Computed values

DFT-HSE06 gives Cs2Ba3(P2O7)2 (P212121) a lattice parameter a of 9.000 Å, a b of 9.757 Å and a c-axis lattice parameter of 18.828 Å. In the lab, it shows a = 9.017, b = 9.606, c = 18.689 Å (296 K, diffraction, on the paper's own axes).
r2SCAN+D4 gives cubic copper nitride a highest Γ-point phonon frequency including LO-TO splitting of 689 cm^-1 and a wavenumber of the LO mode at the zone centre of 689 cm^-1.
r2SCANh gives rhombohedral tetracesium lead hexabromide (remark: the highest of several in any direction) a wavenumber of the LO mode at the zone centre of 127 cm^-1.
MS2 predicts that AgCd2GaS4 (Pmn21) has a lattice parameter a of 8.172 Å, a b of 6.921 Å and a c-axis lattice parameter of 6.623 Å. Experimentally, it has a = 8.139, b = 6.939, c = 6.601 Å (293 K, diffraction, on the paper's own axes).
MS2 predicts that B20 MnSi (P213) has a theoretical energy band gap of 0.0 eV. In experiments on MnSi (P213), the band gap is 0 eV (a metal, no gap).
rVV10 gives corundum-type Mg$_{4}$Ta$_{2}$O$_{9}$ an average volume per atom of 11 Å³/atom. Experimentally, Mg4Ta2O9 (P-3c1) has a volume of 10.82 Å³/atom (diffraction).
HSEsol predicts that rhombohedral antimony (R-3m) has a shear modulus (isotropic average) of 33.0 GPa, an orientation-averaged Young's modulus of 79.2 GPa, an orientation-averaged Poisson's ratio of 0.201, a single-crystal elastic constant C11 of 111 GPa, a single-crystal elastic constant C12 of 26.1 GPa and a single-crystal elastic constant C13 of 25.4 GPa. Experiment gives it a shear modulus of 20.6 GPa, a Young's modulus of 79 GPa, a Poisson's ratio of 0.33 (293 K), a C11 of 99 GPa (rhombohedral A7, single crystal), a C12 of 30.9 GPa (295 K, quoted from Pace et al.) and a C13 of 27.6 GPa (α-As type).
DFT-r2SCAN predicts that rocksalt silver chloride has a lattice parameter a of 5.545 Å. In the lab, it shows a = 5.55 Å.